First-principles data

At the SevenNet-0 (machine-learned potential) level, Ba2ZrTaO6 [P4/mmm] shows a frequency of the lowest Γ-point optical mode (negative values denote imaginary frequencies) of 74.87 cm-1. At the r²SCAN level, beta-silicon nitride shows a frequency of the lowest Γ-point optical mode (negative values denote imaginary frequencies) of 185.3 cm-1 and an average high-frequency dielectric constant of 4.005. As measured, it has an electronic permittivity of 4. According to SevenNet-0+D3(BJ) (machine-learned potential), ordered GaTe0.5Se0.25S0.25 [P3m1] has a frequency of the lowest Γ-point optical mode (negative values denote imaginary frequencies) of 17.46 cm-1. At the DFT-LDA level, r-BN [R3m] shows a frequency of the lowest Γ-point optical mode (negative values denote imaginary frequencies) of 754.3 cm-1. At the EAM (force field) level, ordered W0.8Mo0.2 [R-3m] (ε_biax = -1% in the (0001) plane) shows a frequency of the lowest Γ-point optical mode (negative values denote imaginary frequencies) of 144.5 cm-1. According to WC, an isolated sheet of carbon (under an in-plane biaxial strain of +1.6%) has a frequency of the lowest Γ-point optical mode (negative values denote imaginary frequencies) of 878.6 cm-1. According to r²SCAN, monoclinic cesium dihydrogen phosphate [P2_1/m] (-4.5% strain along the [001] axis, no transverse cell relaxation) has a frequency of the lowest Γ-point optical mode (negative values denote imaginary frequencies) of -735.7 cm-1, an average high-frequency dielectric constant of 2.398 and a direction-averaged n(0) of 1.548. Experiment gives unstrained CsH2PO4 (P21/m) a refractive index of 1.508 (at 589 nm, least principal value, optical microscopy). At the GGA-PBEsol level, hcp Pd [P63/mmc] (-1% biaxial strain in the (10-10) plane) shows a frequency of the lowest Γ-point optical mode (negative values denote imaginary frequencies) of 69.83 cm-1. According to PBE+D3, CaGaGeH [P3m1] has a frequency of the lowest Γ-point optical mode (negative values denote imaginary frequencies) of 138.9 cm-1. According to GGA-PBEsol, WC-type VN [P-6m2] (+1% uniaxial strain along [1-100]) has a frequency of the lowest Γ-point optical mode (negative values denote imaginary frequencies) of 572.6 cm-1. According to GGA-PBEsol, BeZn3S4 [P3m1] has a frequency of the lowest Γ-point optical mode (negative values denote imaginary frequencies) of 54.81 cm-1. At the r²SCAN level, an isolated sheet of GaSBr (under an in-plane biaxial strain of +1%) shows a frequency of the lowest Γ-point optical mode (negative values denote imaginary frequencies) of -44.27 cm-1. At the PET-OMat-S (machine-learned potential) level, Ni4AgCuSn2 [Pm] shows a frequency of the lowest Γ-point optical mode (negative values denote imaginary frequencies) of 56.62 cm-1. According to PBE+D3(BJ), Li3LaBi2 [P-3m1] (ε_biax = -1% in the (0001) plane) has a frequency of the lowest Γ-point optical mode (negative values denote imaginary frequencies) of 67.91 cm-1. At the SevenNet-l3i5 (machine-learned potential) level, GeBi2Te4 [I-4m2] shows a frequency of the lowest Γ-point optical mode (negative values denote imaginary frequencies) of -80.67 cm-1. At the PET-OMat-S (machine-learned potential) level, DyHf2Zr [Pmm2] shows a frequency of the lowest Γ-point optical mode (negative values denote imaginary frequencies) of 75.07 cm-1. At the GGA-PBE level, MgZnO2 [P3m1] (+1.5% biaxial strain in the (0001) plane) shows a frequency of the lowest Γ-point optical mode (negative values denote imaginary frequencies) of 134.2 cm-1, an average high-frequency dielectric constant of 3.809 and a direction-averaged n(0) of 1.952. According to MACE-MPA-0+D3(BJ) (machine-learned potential), ordered GaTe0.5Se0.5 [P-3m1] (under uniaxial strain of -1.2% in the [0001] direction) has a frequency of the lowest Γ-point optical mode (negative values denote imaginary frequencies) of 23.35 cm-1. At the PBE+D3(BJ) level, SnPtS4 [P-3m1] shows a frequency of the lowest Γ-point optical mode (negative values denote imaginary frequencies) of 33.25 cm-1, an average high-frequency dielectric constant of 12.07 and a direction-averaged n(0) of 3.475. According to MACE-MPA-0 (machine-learned potential), CaPbHf2O6 [P4mm] has a frequency of the lowest Γ-point optical mode (negative values denote imaginary frequencies) of -48.57 cm-1. At the GGA-PBEsol level, ordered Cd0.5Zn0.5Se [P3m1] shows a frequency of the lowest Γ-point optical mode (negative values denote imaginary frequencies) of 38.92 cm-1. At the MACE-MPA-0 (machine-learned potential) level, SrAlGe [P-6m2] shows a frequency of the lowest Γ-point optical mode (negative values denote imaginary frequencies) of -30.21 cm-1. At the MACE-MPA-0 (machine-learned potential) level, ZrTaSi [Pnma] shows a frequency of the lowest Γ-point optical mode (negative values denote imaginary frequencies) of 92.05 cm-1. According to GGA-PBE, Na4AsBr [I4/mmm] (ε_biax = -2% in the (001) plane) has a frequency of the lowest Γ-point optical mode (negative values denote imaginary frequencies) of 10.80 cm-1. According to PET-MAD-S 1.6 (machine-learned potential), PbAl2 [Immm] has a frequency of the lowest Γ-point optical mode (negative values denote imaginary frequencies) of 45.07 cm-1. At the PET-OMat-S (machine-learned potential) level, trinickel silicide [Pm-3m] ((001) biaxial strain, ε_∥ = +2%, ε_⊥ = 0) shows a frequency of the lowest Γ-point optical mode (negative values denote imaginary frequencies) of 170.3 cm-1. According to SevenNet-0 (machine-learned potential), Nb2VW3 [Cmmm] has a frequency of the lowest Γ-point optical mode (negative values denote imaginary frequencies) of 40.79 cm-1. According to MACE-MPA-0 (machine-learned potential), ZnCdGaSc3O8 [R3m] has a frequency of the lowest Γ-point optical mode (negative values denote imaginary frequencies) of 98.48 cm-1. At the GFN1-xTB (tight binding) level, CoNiSi4 [P4/mmm] (under uniaxial strain of +2% in the [001] direction) shows a frequency of the lowest Γ-point optical mode (negative values denote imaginary frequencies) of 23.73 cm-1. According to PET-OMat-S (machine-learned potential), ZnSnBr6 [R-3] has a frequency of the lowest Γ-point optical mode (negative values denote imaginary frequencies) of 19.49 cm-1. At the GGA-PBE level, CdPtF6 [R-3] shows a frequency of the lowest Γ-point optical mode (negative values denote imaginary frequencies) of 102.6 cm-1, an average high-frequency dielectric constant of 2.984, a direction-averaged n(0) of 1.727 and a birefringence n_∥ − n_⊥ relative to the optic axis of 0.048. According to rigid-ion Morse (force field), magnesium metagermanate [Cm] has a frequency of the lowest Γ-point optical mode (negative values denote imaginary frequencies) of 99.56 cm-1.